[r2SCAN+U] Ti2Si2O7 [P-1]: volume = 11.1 Å^3/atom
[r²SCAN] ScF3 [P6_322, #182]: volume = 14.2 Å^3/atom; vs experiment: ScF3 (Pm-3m): volume = 16.15 Å³/atom (300 K, diffraction)
[r²SCAN] CoRhPd2 [P-6m2]: volume = 13.8 Å^3/atom
[r2SCAN+rVV10] Rh2GeS5 [P2/m, #10]: volume = 18.3 Å^3/atom
[r2SCAN+U+rVV10] NiSb3O6 [P-1]: volume = 14.5 Å^3/atom
[r²SCAN] Nb2Rh2B3 [Pc]: volume = 11.3 Å^3/atom
[r2SCAN+U] CuAuCrO5 [P2_1/m, #11]: volume = 14.0 Å^3/atom
[r²SCAN] Y3Ni6N [Pm-3m]: volume = 16.0 Å^3/atom
[r²SCAN] Mn3Al2Si [C2/m]: volume = 13.2 Å^3/atom
[r²SCAN] Fe2Pd3Pt3 [R-3m, #166]: volume = 14.5 Å^3/atom
[r2SCAN+rVV10] Ag2TiSnO6 [P2/m, #10]: volume = 12.4 Å^3/atom
[r2SCAN+U] CuMgV2O6 [P2_1/c, #14]: volume = 11.0 Å^3/atom
[r2SCAN+rVV10] Hf6AlP2 [I222, #23]: volume = 18.2 Å^3/atom
[r²SCAN] CoIn2GaO6 [Amm2, #38]: volume = 11.5 Å^3/atom
[r²SCAN] Ca2Mg2Cd2NiO7 [R-3m, #166]: volume = 11.5 Å^3/atom
[r2SCAN+U] FeO [C2/c, #15]: volume = 10.3 Å^3/atom; vs experiment: FeO (R-3m): volume = 10.05 Å³/atom (10 K, diffraction)
[GGA-PBEsol] Mn3Ti8N12 [C2/m, #12]: volume = 9.4 Å^3/atom
[r2SCAN+U] NiIn2GeO6 [P1, #1]: volume = 11.4 Å^3/atom
[r²SCAN] Sc5C2 [C2/m, #12]: volume = 18.8 Å^3/atom
[r²SCAN] Ca2Pd2O5 [Pbam, #55]: volume = 12.8 Å^3/atom
[r²SCAN] Sr6(O2)7 [P-1, #2]: volume = 14.7 Å^3/atom
[r²SCAN] Fe4Rh3Pd [Im-3m, #229]: volume = 13.6 Å^3/atom
[r2SCAN+rVV10] SnW2Se6 [R-3m]: volume = 23.7 Å^3/atom
[r2SCAN+rVV10] AgGeTe2 [C2/m, #12]: volume = 29.2 Å^3/atom
[r²SCAN] Ca3Ti2VN6 [P-1]: volume = 13.1 Å^3/atom
[r²SCAN] NiSc2F10 [C2/m]: volume = 14.4 Å^3/atom
[r2SCAN+rVV10] IrPtSnSiSb [P21], no spin: volume = 19.2 Å^3/atom
[r²SCAN] wolframite-type InVO4 [P2/c, #13]: volume = 11.0 Å^3/atom; vs experiment: InVO4 (Cmcm): volume = 13.53 Å³/atom (diffraction)
[r²SCAN] MgNb2N4 [P4_12_12, #92]: volume = 12.3 Å^3/atom
[HSE06+D3] (C2H5ON)(As4O6) [C2, #5]: volume = 13.2 Å^3/atom
[r2SCAN+rVV10] Bi4Fe2O9 [C2]: volume = 15.7 Å^3/atom
[r²SCAN] Fe11CoB24 [Cmc2_1, #36]: volume = 7.1 Å^3/atom